DFT results

| Crystal | Space group | Case | Theory | Remark | Calculated lowest direct band-gap energy E_dir [eV] | experiment |
|---|---|---|---|---|---|---|
| NbAlO4 | P-4m2 | under 6 GPa | GW (G0W0 from PBE) | - | 3.549 | - |
| MgSiO3 | R3c | +2.4% biaxial strain in the (0001) plane | PBE0@PBE | - | 7.143 | unstrained MgSiO3 (enstatite, Pbca): band gap = 8.8 eV (300 K, normal-incidence specular reflectance) |
| ordered Sn2.25Ge0.75O4 | C222 | - | r²SCAN | - | 1.843 | - |
| beta-Si3N4 | P6_3/m | - | PBE0@PBE | - | 6.674 | Si3N4 (cubic spinel, Fd-3m): band gap = 4.8 eV (powder, soft X-ray absorption and emission spectroscopy) |
| ordered CdSn0.5Si0.25Ge0.25O3 | R-3 | - | HSE06@PBE | - | 2.459 | - |
| gahnite (Al2ZnO4) | - | biaxially strained by -3% in the (001) plane | HSE06@PBE | - | 5.923 | - |
| cubic Li2S | - | - | GW (G0W0 from PBE) | - | 6.132 | - |
| Al2GaIn3P6 | P3m1 | - | PBEsol | - | 0.802 | - |
| ordered Ga0.8Al0.2Sb | I-4 | - | PBE0@PBE | - | 1.534 | Ga0.8Al0.2Sb (alloy, F-43m): band gap = 0.94 eV (300 K, cast ingot, p-type 8.6e17 to 2.8e18 cm-3, optical) |
| ordered Mg0.5Cd0.5Se | R3m | biaxially strained by +1% in the (10-10) plane | PBE | - | 1.180 | - |
| AlN | - | two-dimensional crystal, +1.6% uniaxial strain along the shortest lattice vector, other dimensions fixed | GLLB-SC | - | 6.361 | - |
| ordered InTe0.5S0.5 | Ima2 | applied [100]–[010] shear of +2.25% | optB88-vdW | doubtful: the gap is so narrow that the bands may be crossed or inverted | 0.076 | - |
| Ca3PCl3 | Pm-3m | - | HSE06 | - | 2.836 | - |
| PtZrS2Se2 | P2/m | - | HSE06 | - | 1.478 | - |
| Ta3NbO10 | Pm | +1.2% biaxial strain in the (001) plane | r²SCAN | - | 3.319 | - |
| cubic TiBaO3 | - | biaxially strained by +0.75% in the (001) plane | PBEsol | - | 1.851 | unstrained TiBaO3 (Pm-3m): band gap = 3.41 eV (thermal gap from high-temperature equilibrium conductivity (above 600 C), conductivity minimum vs PO2) |
| ordered SrHf0.5Zr0.5O3 | P4/mbm | biaxially strained by -2.4% in the (001) plane | HSE06@PBE | - | 5.742 | - |
| Hf3Si3N8 | R3 | under uniaxial strain of +2.25% in the [0001] direction | HSE06@PBE | - | 4.009 | - |
| wurtzite BAs | - | biaxially strained by -1.2% in the (0001) plane | GFN1-xTB (tight binding) | - | 2.682 | unstrained BAs (F-43m): smallest direct gap = 4.12 eV (298 K, ellipsometry) |
| Zn2MgO3 | I-4m2 | biaxially strained by -2.4% in the (001) plane | PBEsol | - | 1.354 | Zn2MgO3 (alloy, P63mc): band gap = 3.99 eV (film, optical transmission) |
| Al2InN3 | P3m1 | - | rSCAN | - | 1.594 | - |
| ordered W0.25Mo0.75S1.25Se0.75 | Pm | applied [010]–[001] shear of +2.25% | PBE+D3(BJ) | - | 1.169 | - |
| GeSi5 | I-4m2 | under 4 GPa | GFN1-xTB (tight binding) | - | 0.425 | - |
| ordered Cd0.8Hg0.2Se | I-4m2 | - | r²SCAN | - | 0.622 | - |